| Compound | Symmetry | Case | Method | Remark | Result | measured |
|---|---|---|---|---|---|---|
| lime (calcia) | - | - | r²SCAN+D3(BJ) | - | V/N 13.7 Å³/atom | volume 13.97 Å³/atom (293 K, diffraction) |
| TaWS3Te | P3m1 | - | r²SCAN+rVV10 | doubtful: it includes the strain energy of another functional's geometry | heat of formation -0.86 eV atom⁻¹ | - |
| CdMg4O5 | I-4m2 | +0.8% biaxial strain in the (001) plane | r2SCAN meta-GGA | doubtful | directional harmonic mean hole mass ⟨1/m_h*⟩⁻¹ 1.652 m₀ | - |
| HfV | P6̄m2 | - | DFT (PBEsol) | - | mass density 10.66 g cm⁻³; average nearest-neighbor distance 2.848 Å; unit-cell parameter a 3.030 Å; lattice parameter c 4.496 Å; average distance from the Hf site to its 12 nearest neighbors 2.939 Å | - |
| N₅Nb₂Ta₂Zr | R3̄m | - | PET-OMat-S (machine-learned potential) | - | V/N 11.2 Å³/atom | - |
| wurtzite boron phosphide | P6₃mc | - | DFT-LDA | - | C33 480.0 GPa; C44 140.7 GPa | - |
| SeSn₃Te₂ | P3̄m1 | - | DFT (PBE) | without LO-TO splitting | top zone-centre optical mode 137 cm-1 | - |
| ordered WS₁.₅Se₀.₅ | Cm | - | PBE0 | - | calculated VBM–CBM gap 2.02 eV | - |
| Ag₃V | Pm3̄m | under uniaxial strain of +1% in the [111] direction, other dimensions fixed | DFT (PBE) | - | average nearest-neighbor distance 2.923 Å; d_min(Ag–first shell) 2.923 Å; longest Ag bond length in the first coordination shell 2.943 Å | - |
| C₂GePb₃ | I4̄m2 | - | revPBE | - | V/N 24.1 Å³/atom | - |
| C₂CsLuO₆ | C2/c | under 5 GPa pressure | HSE06@PBE | - | calculated smallest valence-to-conduction band gap at the same k-point 6.645 eV | - |
| IrCo5 | Amm2 | at 1.5 GPa | DFT (PBE) | - | longest Ir bond length in the first coordination shell 2.586 Å; (V − V_0)/V_0 -0.688 % | - |
| PZT 50/50 | P4mm | under biaxial strain of -1% in the (100) plane | HSEsol | - | calculated VBM–CBM gap 3.52 eV | - |
| ordered Si₂.₅Ge₀.₅Sb₄ | Cc | - | DFT (PBE) | - | mass density 4.583 g cm⁻³; average nearest-neighbor distance 2.646 Å; unit-cell parameter a 11.17 Å; b-axis lattice constant 19.40 Å; lattice parameter c 7.943 Å; conventional-cell β 90.24 ° | - |
| H₂O₃Se | P1 | under 2 GPa pressure | GLLB-SC | doubtful | directional harmonic mean hole mass ⟨1/m_h*⟩⁻¹ 2.508 m₀ | - |
| GeLiO₅Ta | C2/c | uniaxial strain ∥ [010]: +2.4% | DFT (PBEsol) | doubtful | directional harmonic mean hole mass ⟨1/m_h*⟩⁻¹ 3.523 m₀ | - |
| CPbSnTi | P3m1 | - | DFT (PBE) | - | N(E) within ~0.2 eV of E_F 0.629 states/eV per atom | - |
| Hf₂O₇Pb₃ | I4/mmm | - | r2SCAN meta-GGA | - | V/N 14.9 Å³/atom | - |
| TiAs | F-43m | - | DFT-LDA | doubtful: it includes the strain energy of another functional's geometry | heat of formation -0.22 eV atom⁻¹ | TiAs (P63/mmc): formation enthalpy -35.8 kcal/mol (298 K) |
| silver plumbite | C2/c | - | revPBE | - | V/N 19.8 Å³/atom | volume 17.30 Å³/atom (diffraction) |
| O₃PbRu | Pm3̄m | under 5 GPa pressure | DFT (PBEsol) | - | density of states at the Fermi level 0.614 states/eV per atom; near-E_F spin polarization -1.92 %; maximum site-projected spin moment 0.562 Bohr magnetons | - |
| Pt2Ni2SiGe3 | Pm | -3% biaxial strain in the (001) plane | DFT (PBEsol) | - | unit-cell parameter a 5.283 Å; b-axis lattice constant 3.445 Å; lattice parameter c 6.160 Å; mass density 11.16 g cm⁻³; average nearest-neighbor distance 2.351 Å; d_min(Ge–first shell) 2.295 Å | - |
| Ni8CN | Fm-3m | - | r2SCAN meta-GGA | - | calculated VBM–CBM gap 0.00 eV | - |
| molybdenum(IV) sulfide | - | ultrathin sheet, +1.6% in-plane uniaxial strain perpendicular to the shortest lattice vector | DFT (PBEsol) | without LO-TO splitting | top zone-centre optical mode 469 cm-1 | - |